Simulation summary

When SnCdSe2 (No. 123) (-1.2% uniaxial strain along [001]) is calculated with DFT-PBE (remark: doubtful), the mean carrier speed at the Fermi energy is 6.794 10⁵ m/s.
We ran DFT (LDA) on LiAlPI (No. 160) and found that its density is 3.257 g/cm3, its ⟨dNN⟩ is 2.386 Å, its unit cell dimension a is 4.179 Å, its c-axis lattice parameter is 19.39 Å and its mean I-site bond distance (CN = 4) is 2.868 Å.
When BaHf2O5 (C2/m) (+2.25% uniaxial strain along [010], other dimensions held) is calculated with DFT-PBEsol, the ⟨dNN⟩ is 2.096 Å, the shortest Hf–neighbor distance in the first coordination shell is 1.922 Å and the longest Hf–neighbour distance in the first coordination sphere is 2.347 Å.
When Ge7Sn (No. 146) is calculated with DFT (LDA), the E_f is 0.1 eV atom⁻¹.
We ran DFT (r2SCAN) on Ir2PtNiSi4 (No. 6) and found that its DOS near EF (about ±0.2 eV) is 0.216 states/eV per atom.
When Zn2HgSeTe2 (No. 156) is calculated with DFT-PBEsol (remark: without LO-TO splitting), the ω_max(Γ) is 192 cm-1.
We ran DFT (r2SCAN) on ZrTi2N3 (C2/m) (-2.4% biaxial strain in the (010) plane) and found that its unit cell dimension a is 13.19 Å, its b is 3.143 Å, its c-axis lattice parameter is 6.032 Å, its density is 6.255 g/cm3, its ⟨dNN⟩ is 2.095 Å and its shortest N–neighbor distance in the first coordination shell is 2.077 Å.
We ran DFT-PBEsol on SnCdTe2 (No. 166) and found that its DOS near EF (about ±0.2 eV) is 0.271 states/eV per atom and its mean carrier speed at the Fermi energy is 6.537 10⁵ m/s.
We ran DFT-PBEsol on Ag6InSn (P4/mmm) and found that its E_f is 0.0 eV atom⁻¹.
We ran PET-OMat-S (machine-learned potential) on Co3NiSn4 (R3) (remark: without LO-TO splitting) and found that its ω_max(Γ) is 217 cm-1.
We ran DFT (r2SCAN) on calcite (calcium carbonate) (+0.8% biaxial strain in the (0001) plane) and found that its atomic volume is 12 Å^3/atom. In experiments on unstrained CaCO3 (R-3c), the volume is 12.26 Å³/atom (diffraction).
When In4NAs2Sb (No. 25) is calculated with DFT-PBEsol, the atomic volume is 26 Å^3/atom.
We ran PET-OMat-S (machine-learned potential) on CoNi3B2 (Fmm2) (+2% uniaxial strain along [001], other dimensions held) and found that its E(ε) − E(0) is 4.445 meV per atom and its σ (uniaxial, tension positive) is 8.026 GPa.
When LiCa2LaTi4O12 (No. 139) is calculated with DFT (LDA) (remark: doubtful), the electron effective mass is 0.54 m_e.
We ran DFT-PBEsol on Co3Ru2PtSi3 (Amm2) and found that its net magnetic moment μ is 0.5 μB/atom.
When TiTaC (No. 156) is calculated with DFT-PBE, the lowest zone-centre optic mode frequency (negative when imaginary) is 161.3 cm-1.
When Mg2Zn2SeTe3 (Pm) (+3% biaxial strain in the (001) plane) is calculated with DFT-PBEsol, the longest Se–neighbour distance in the first coordination sphere is 2.630 Å and the strain perpendicular to the (001) plane is -2.089 %.
When In2AlP2As (No. 156) (+1.5% biaxial strain in the (0001) plane) is calculated with GW (G0W0 from PBE), the calculated smallest valence-to-conduction band gap at the same k-point is 1.137 eV.
When LuGa2AlS6 (No. 146) (+4.5% biaxial strain in the (0001) plane) is calculated with HSE06@PBE, the calculated band gap Eg is 1.6 eV.
When Al3InP4 (No. 221) is calculated with SCAN, the DOS near EF (about ±0.2 eV) is 0.410 states/eV per atom.
When zirconium germanate (ZrGeO4) (No. 119) is calculated with hybrid DFT (HSE06), the calculated band gap Eg is 4.4 eV.
We ran PET-OMat-S (machine-learned potential) on CdZnO2 (No. 160) (+2% biaxial strain in the (0001) plane, other dimensions held) (remark: without LO-TO splitting) and found that its ω_max(Γ) is 488 cm-1.
We ran PET-OMat-S (machine-learned potential) on InGaAl2P4 (No. 8) and found that its E_f is -0.5 eV atom⁻¹.
When LuAg2RuO4 (C2/m) is calculated with DFT-PBE, the DOS near EF (about ±0.2 eV) is 0.425 states/eV per atom, the spin polarization near the Fermi level is -88.14 % and the largest local spin magnetic moment μ_spin is 0.760 Bohr magnetons.
When Cd2STe (No. 156) (+2% biaxial strain in the (0001) plane) is calculated with Stillinger-Weber (force field) (remark: without LO-TO splitting), the ω_max(Γ) is 338 cm-1.
We ran PET-MAD-S 1.6 (machine-learned potential) on TiNbB2 (No. 123) (on the lattice of TiNbC2) and found that its G_VRH is 169.8 GPa, its VRH-averaged elastic modulus E is 418.4 GPa, its C11 is 483.7 GPa, its C12 is 200.2 GPa, its C13 is 100.3 GPa and its C33 is 574.7 GPa.
When an atomically thin sheet of tungsten diselenide (WSe2) (+3% uniaxial strain in its plane, at right angles to a shortest lattice vector) is calculated with DFT-PBEsol, the unit cell dimension a is 3.227 Å, the b is 6.053 Å, the ⟨dNN⟩ is 2.536 Å, the thickness excluding van der Waals radii is 3.744 Å, the shortest W–neighbor distance in the first coordination shell is 2.501 Å and the longest W–neighbour distance in the first coordination sphere is 2.803 Å.
When ZrNbN2 (No. 123) (-1% uniaxial strain along [001]) is calculated with PET-OMat-S (machine-learned potential), the atomic volume is 12 Å^3/atom.
When Li2AgSb (No. 63) is calculated with DFT-PBE, the atomic volume is 21 Å^3/atom. In the lab, Li2AgSb (F-43m) shows a volume of 17.83 Å³/atom (diffraction).
When GdYPt2Bi2 (R3m) is calculated with PET-OMat-S (machine-learned potential), the lowest zone-centre optic mode frequency (negative when imaginary) is 55.26 cm-1.
We ran DFT-PBEsol on Au2ZnGeS4 (I-42m) (at 6 GPa) and found that its unit cell dimension a is 5.208 Å, its density is 7.006 g/cm3, its ⟨dNN⟩ is 2.287 Å, its shortest S–neighbor distance in the first coordination shell is 2.232 Å, its longest S–neighbour distance in the first coordination sphere is 2.424 Å and its volume change is -6.453 %.
When Sr2ZrTiO6 (No. 225) is calculated with GW (G0W0 from PBE), the calculated band gap Eg is 3.9 eV.